Computed values

Formula  Space group  System  observed  Functional  Result
HfPtSi2  Pmc21, no. 26  -  -  PET-MAD-S 1.6 (machine-learned potential)  E_f -0.57 eV/atom
Sb4S3Se3  Pmn21  sheet, 2 layers  Sb4S3Se3 (alloy, Pnma): band gap = 1.33 eV (nanostructure, optical absorption)  DFT (LDA)  computed band-gap energy 0.90 eV